Computed values

| Formula | Space group | Case | experimental value | Method | Remark | Result |
|---|---|---|---|---|---|---|
| BiSbTe3 | Cm, no. 8 | 2D sheet, 2-layer-thick film | - | PBE+D3(BJ) | - | calculated smallest direct gap 0.478 eV |
| HgZnSeSO8 | Pm, no. 6 | - | - | SevenNet-l3i5 (machine-learned potential) | - | volume 13.3 Å³/atom |
| VMn2Si | Fm-3m, no. 225 | (110) surface plane, t_film = 7.9 Å | - | PBEsol | doubtful | net magnetic moment 0.44 μB/atom |
| Hg | P6/mmm, no. 191 | O_i (q = 0) defect, 27-atom simulation cell | - | LDA | - | density of states within about 0.4 eV of the Fermi level 0.285 states/eV per atom |
| Mg2SnSiN4 | I-4, no. 82 | - | - | LDA | - | mean electron effective mass 0.28 m_e |
| GaAlAs2 | P3m1, no. 156 | - | - | PBE | - | calculated smallest direct gap 0.943 eV |
| body-centered cubic Mo | - | H_i (q = 0) defect, 32-atom supercell, elemental reference states | - | PBE | - | formation energy 0.63 eV |
| Mo2Se3Te | P3m1, no. 156 | - | Mo2Se3Te (alloy, P63/mmc): optical gap = 1.42 eV (1 layer, photoluminescence peak) | HSE06@PBE | - | calculated widest gap near the Fermi level 1.041 eV; calculated gap between filled and empty levels 1.041 eV |
| TaWMo2Se8 | Pmm2, no. 25 | V_Mo (q = 0) defect (site 1 of 2), 24-atom supercell, elemental reference states | - | PBE+D3(BJ) | - | formation energy 4.03 eV |
| MnP-type PtSi | - | (100) surface plane, t_film = 11.2 Å | - | PBE | doubtful: it includes the strain energy of another functional's geometry | surface energy 1.41 J/m2 |
| WMoS4 | Cm | - | Mo0.5W0.5S2 (alloy, 2H, P63/mmc): smallest direct gap = 1.94 eV (80 K, reflectance spectroscopy) | LDA | - | calculated smallest direct gap 1.611 eV |
| PtAu | P4/mmm, no. 123 | - | - | PET-OMAD-S (machine-learned potential) | - | elastic Debye temperature 173.3 K |
| Cd2SSe | P3m1, no. 156 | (11-20) surface plane, t_film = 6.3 Å | - | HSE06@PBE | - | ionization energy 6.53 eV |
| cubic BaSnO3 | Pm-3m, no. 221 | V_Sn (q = 0) defect, 35-atom supercell, elemental reference states | - | LDA | doubtful: it includes the strain energy of another functional's geometry | formation energy 10.73 eV |
| SnMoS4 | P21/m, no. 11 | - | - | PBE+D3(BJ) | - | mean distance from S to its 3 nearest neighbours 2.499 Å |
| ZrCd2 | Fd-3m, no. 227 | - | - | PBE | - | lattice constant a 8.002 Å |
| tetragonal PbTiO3 | - | - | - | PBE0 | - | calculated widest gap near the Fermi level 3.638 eV; calculated gap between filled and empty levels 3.638 eV |
| LuSc2F9 | Cmmm | Al substituting for Sc, 1 in 4 | - | PBEsol | - | substitution energy 2.02 eV |
| SnZnSeTe | R3m, no. 160 | (11-20) surface plane, t_film = 4.1 Å | - | PBE | - | surface energy 0.12 J/m2 |
| SiSSe | P3m1, no. 156 | 2D sheet, 1-layer | - | LDA | doubtful | electron affinity 5.30 eV |
| SrPbCuO3 | Imm2, no. 44 | (100) surface plane, t_film = 3.5 Å | - | MACE-MPA-0 (machine-learned potential) | - | surface energy 0.35 J/m2 |
| HfSSe | P3m1, no. 156 | 2D sheet, 2-layer-thick film | - | PBE+D3(BJ) | - | mean distance to the nearest neighbour 2.586 Å; height between the outermost atoms 9.005 Å; mean spacing of the layers 5.960 Å |
| In2PAs | R3m, no. 160 | (11-20) surface plane, t_film = 6.4 Å | - | HSE06 | - | electron affinity 4.26 eV |
| Ga2AsSb | - | slab cut parallel to the (11-20) plane, ~8 Å thick ({110} of the parent cubic lattice) | - | PBEsol | - | calculated smallest direct gap 0.925 eV |
| GeSi2O6 | C2, no. 5 | Bi_Ge defect, on 1 of 4 sublattice sites | - | r2SCAN | - | net spin moment of the cell 1 μB; largest spin moment on one atom 0.135 μB |
| kesterite Cu2ZnSiSe4 | - | Au_Zn defect, on 1 of 4 sublattice sites | - | AM05 | doubtful: it includes the strain energy of another functional's geometry | substitution energy 1.61 eV |
| Pd2Pt4Ge3 | Amm2, no. 38 | - | - | PBE | - | volume 15.7 Å³/atom |
| SrCdSi3 | I4mm, no. 107 | (100) surface plane, t_film = 7.0 Å | - | PBE | - | work function 3.56 eV |
| YPb3 | Pm-3m, no. 221 | (111) surface plane, t_film = 11.3 Å | - | PBE | - | mean distance to the nearest neighbour 3.272 Å; distance between the film's outermost nuclei 8.651 Å; shortest distance between two atoms 3.199 Å |
| K2Au3 | Immm | - | volume = 27.04 Å³/atom (diffraction) | PBEsol | - | volume 26.2 Å³/atom |
| zinc-blende BP | - | (110) surface plane, t_film = 9.5 Å | - | PBE | - | surface energy 1.95 J/m2 |
| SrHfTe6 | Amm2 | sheet, 2 layers | - | PBE+D3(BJ) | - | mean distance to the nearest neighbour 3.060 Å; height between the outermost atoms 21.86 Å; mean spacing of the layers 12.64 Å |